compound & symmetry & system & method & remark & result & experiment \\
\hline
β-gallium sesquiselenide & - & (001) biaxial strain, ε = -1.5% & DFT (PBEsol) & - & energy relative to the unstrained cell 3.313 meV/atom; mean in-plane stress, positive in tension -1.320 GPa & - \\
tin(IV) oxide & P3$_{1}$21 & - & GW (G0W0 from PBE) & - & calculated smallest direct gap 3.215 eV & SnO2 (P42/mnm): band gap = 3.6 eV (bulk) \\
Si$_{3}$C$_{2}$Ge & P3m1 & - & PET-MAD-S 1.6 (machine-learned potential) & - & bulk modulus 148 GPa & - \\
HfZrSe$_{3}$Te & P3m1 & (0001) biaxial strain, ε = -1% & optB88-vdW & - & calculated band gap 0.00 eV & - \\
LuAl$_{3}$O$_{6}$ & R3 & - & DFT (PBEsol) & - & volume 9.6 Å³ per atom & - \\
HfWO5 & Pm & -3% biaxial strain in the (010) plane & PET-OMat-S (machine-learned potential) & - & volume 13.5 Å³ per atom & - \\
Sn3Si5 & C2/c & - & DFT (PBE) & - & lattice constant a 8.362 Å; lattice constant b 11.78 Å; lattice constant c 9.345 Å; density 4.005 g/cm³; mean distance to the nearest neighbour 2.461 Å; β of the conventional cell 116.5 ° & - \\
Ti$_{3}$VO$_{8}$ & C2/m & - & MACE-MPA-0 (machine-learned potential) & - & volume 10.6 Å³ per atom & - \\
L10 CoPt & P4/mmm & - & DFT (PBEsol) & without LO-TO splitting & highest zone-center phonon 224 cm⁻¹ & - \\
octalithium plumbate & R$\bar{3}$ & - & GLLB-SC & - & calculated smallest direct gap 4.795 eV & - \\
VMoSe$_{4}$ & P$\bar{6}$m2 & - & rev-vdW-DF2 & - & density 6.319 g/cm³; mean distance to the nearest neighbour 2.516 Å; lattice constant a 3.311 Å; lattice constant c 12.81 Å; mean distance from the V site to its 6 nearest neighbours 2.491 Å & - \\
Mg$_{2}$HgSeTe$_{2}$ & I$\bar{4}$m2 & (001) biaxial strain, ε = +3.6% & DFT (PBE) & - & volume 33.0 Å³ per atom & - \\
ilmenite-type manganese metastannate & R$\bar{3}$ & (0001) biaxial strain, ε = +3% & MACE-MPA-0 (machine-learned potential) & - & volume 13.0 Å³ per atom & unstrained MnSnO3 (R-3): volume = 12.02 Å³/atom (diffraction) \\
Cd3Se2Te & P3m1 & +3% biaxial strain in the (0001) plane & r2SCAN meta-GGA & - & calculated smallest direct gap 0.648 eV & - \\
BaZnOSe & Pm & (001) biaxial strain, ε = -3% & PET-MAD-S 1.6 (machine-learned potential) & - & volume 21.8 Å³ per atom & - \\
RhNi$_{5}$Cu$_{2}$Al$_{8}$ & Cmmm & - & SCAN & - & density of states within about 0.4 eV of the Fermi level 0.353 states/eV per atom & - \\
Ba$_{2}$ZrPbO$_{6}$ & P4/mmm & - & DFT (PBE) & - & volume 15.6 Å³ per atom & - \\
t-hafnium(IV) oxide & - & (001) biaxial strain, ε = +0.8% & DFT (PBEsol) & - & energy relative to the unstrained cell 2.423 meV/atom; mean in-plane stress, positive in tension 4.811 GPa & - \\
La3Ir8Ag & R3m & - & r2SCAN+D3(BJ)+SOC & doubtful: it includes the strain energy of another functional's geometry & formation energy -0.53 eV per atom & - \\
cubic SrTiO3 & Pm-3m & -1% biaxial strain in the (001) plane & HSE06 hybrid DFT & - & calculated band gap 3.19 eV & unstrained SrTiO3 (Pm-3m): band gap = 3.2 eV (powder, photoelectrochemical photocurrent spectrum) \\
M'-type gadolinium orthotantalate & - & (001) biaxial strain, ε = +1% & DFT (PBEsol) & - & longest distance from O to its first shell of neighbours 1.994 Å; strain normal to the (001) plane -0.706 % & - \\
W$_{4}$S$_{7}$Se & Pm & (001) biaxial strain, ε = -0.8% & HSE06@PBE & - & calculated band gap 1.33 eV & - \\
CuPt-ordered GaAlAs2 & R3m & +2.4% biaxial strain in the (0001) plane & HSE06@PBE & - & calculated smallest direct gap 0.848 eV & - \\
YSc$_{2}$InN$_{4}$ & I$\bar{4}$m2 & (001) biaxial strain, ε = +0.75% & r2SCAN meta-GGA & - & strain normal to the (001) plane -0.502 % & - \\
Fe$_{2}$Pt$_{3}$Ni$_{3}$ & Cmmm & under an applied pressure of 20 GPa & DFT (PBE) & - & longest distance from Ni to its first shell of neighbours 2.733 Å; change in volume -7.655 % & - \\
HfTaC2 & P-4m2 & +2% biaxial strain in the (100) plane, other dimensions held & vdW-DF & - & density of states within about 0.2 eV of the Fermi level 0.362 states/eV per atom; mean Fermi velocity 5.534 10⁵ m/s; energy relative to the unstrained cell 15.80 meV/atom; mean in-plane stress, positive in tension 7.862 GPa & - \\
hexagonal La2O3 & P-3m1 & - & r2SCAN meta-GGA & - & calculated band gap 4.24 eV & band gap = 5.4 eV \\
Hg2SSe & Amm2 & - & rev-vdW-DF2 & - & formation energy 0.01 eV per atom & - \\
MnVO$_{3}$ & R$\bar{3}$ & under an applied pressure of 6 GPa & DFT (PBE) & - & volume 10.0 Å³ per atom & - \\
IrPt3Ge2Si2 & Pm & +1% biaxial strain in the (001) plane & DFT (PBE) & - & volume 16.0 Å³ per atom & - \\
SiO2 & P6222 & +1% uniaxial strain along [0001] & PBE+D3 & - & energy relative to the unstrained cell 0.429 meV/atom; uniaxial stress, positive in tension 1.008 GPa & - \\
Si$_{3}$GeSn$_{2}$ & P3m1 & - & PET-MAD-S 1.6 (machine-learned potential) & - & volume 25.3 Å³ per atom & - \\